DFT results

HSE06 hybrid DFT gives V3W5 (P4/mmm, tetragonal) a theoretical E_g of 0.0 eV.
r2SCAN meta-GGA gives Pd3Mg (Fmmm, orthorhombic) a density of states N(E) averaged over approximately E_F ± 0.4 eV of 0.742 states/eV per atom, a G_VRH of 47.10 GPa, a Hill Young's modulus E_H of 127.4 GPa, an isotropic Poisson ratio (VRH) of 0.353, a polycrystalline longitudinal sound velocity of 4.709 km/s and a shear sound speed (polycrystalline) of 2.245 km/s.
r2SCAN meta-GGA predicts that the (0001) surface of Ni3AuSb8 (R-3) (7.3 Å film) has an E_surf of 1.1 J m-2.
HSE06 hybrid DFT gives substitutional Si on the Ga site in GaAl3N3P (Pm, monoclinic) (1 out of 4) a theoretical largest E_g near the Fermi energy of 1.102 eV and a theoretical HOMO-LUMO gap of 0.000 eV.
HSE06 hybrid DFT predicts that Ru4Bi7Pb (Cm, monoclinic) (remark: doubtful: the cell and its end members may not have kept one structure) has an enthalpy of mixing ΔH_mix from the Pnnm end members RuBi2 and RuPb2 of 30.31 meV per atom.
HSE06 hybrid DFT gives copper(III) fluoride (R-3c, rhombohedral) a theoretical HOMO-LUMO gap of 0.000 eV.
r2SCAN+SOC gives a (101) slab of AgAl3 (P4/nmm, tetragonal) (11.3 Å slab) a theoretical E_g of 0.0 eV.
DFT-LDA gives a neutral Mn vacancy in TaNbMoMn (F-43m) (32-atom cell, from the pure elements) (remark: doubtful: it includes the strain energy of another functional's geometry) an E_f of 3.1 eV.
r2SCAN meta-GGA predicts that the (110) surface of Nb2VAu (P4/mmm) (6.8 Å film) has a work function of 4.4 eV.
r2SCAN meta-GGA gives a (110) thin film of La2AuCu (thickness: approx. 8 Å, indexing: ordered cell, substitution: Hg for outermost Au) a work function of 3.0 eV.
SevenNet-0 (machine-learned potential) gives ZrNbN (P4/nmm) a volume of 14 Å³/atom.
vdW-DF3-opt1 gives a (010) slab of Ag2HgSiS3Te (Cm, monoclinic) (7.9 Å slab) an electron affinity χ of 4.6 eV.
r2SCAN+rVV10 predicts that substitutional Mo on the Mn site in CrMnPd6 (P4/mmm, tetragonal) (1 out of 4) has a density of states N(E) averaged over approximately E_F ± 0.4 eV of 0.984 states/eV per atom, a spin polarisation of the electronic states near the Fermi level of 30.25 %, a total spin moment per cell of 26.7 μ_B and a largest local spin magnetic moment μ_spin of 4.298 μ_B.
DFT-LDA gives a 2D form of titanium ditelluride (P63mc, hexagonal) (layer count 4) a theoretical E_g of 0.0 eV. In the lab, bulk TiTe2 (P-3m1) shows a band gap of 0 eV (metallic, no gap).
GGA-PBEsol predicts that a (001) slab of Ba2CoN2 (I4/mmm, tetragonal) (19.0 Å slab) has a magnetic moment of 0.2 μB per atom.
HSE06 hybrid DFT predicts that a neutral Se-on-Te antisite (site 2 of 3) in HgZn5Se3Te3 (Cm, monoclinic) (36-atom supercell, referenced to the pure elements) (remark: doubtful: it includes the strain energy of another functional's geometry) has an E_f of -0.5 eV.
TASK predicts that neutral Ar at an interstitial site in NaSrCuF6 (P312, trigonal) (calculated in a cell of 27 atoms) has a total spin moment per cell of 6 μ_B and a largest local spin magnetic moment μ_spin of 1.161 μ_B.
B3LYP gives a neutral Fe vacancy defect in Sr2FeO3 (Immm, orthorhombic) (calculated in a cell of 30 atoms) a theoretical largest E_g near the Fermi energy of 2.274 eV, a theoretical HOMO-LUMO gap of 2.274 eV, a total spin moment per cell of 14 μ_B and a largest local spin magnetic moment μ_spin of 3.424 μ_B.
r2SCAN+D3(BJ)-ATM predicts that a (11-20) slab of Na2Li2SrP2 (R-3m, rhombohedral) (6.6 Å slab) has an E_surf of 0.9 J m-2.
r2SCAN meta-GGA gives a neutral Te-on-Nb antisite in ZrNbTe4 (C2/m) (36-atom cell) a density of states N(E) averaged over approximately E_F ± 0.4 eV of 0.462 states/eV per atom.
HISS gives ZrI2Cl (Amm2, orthorhombic) (remark: doubtful) a theoretical largest E_g near the Fermi energy of 1.308 eV.
DFT-LDA gives a (100) slab of La2SnSe5 (Pbam, orthorhombic) (4.0 Å slab) a theoretical minimum direct band gap of 0.802 eV.
r2SCAN+rVV10 predicts that Sc2N (I41/amd) (remark: doubtful: it includes the strain energy of another functional's geometry) has a ΔH_f of -1.5 eV per atom.
r2SCAN+SOC predicts that a (001) slab of Ti6Ru5Ir (Immm, orthorhombic) (12.9 Å slab) has a density of states N(E) averaged over approximately E_F ± 0.2 eV of 0.575 states/eV per atom.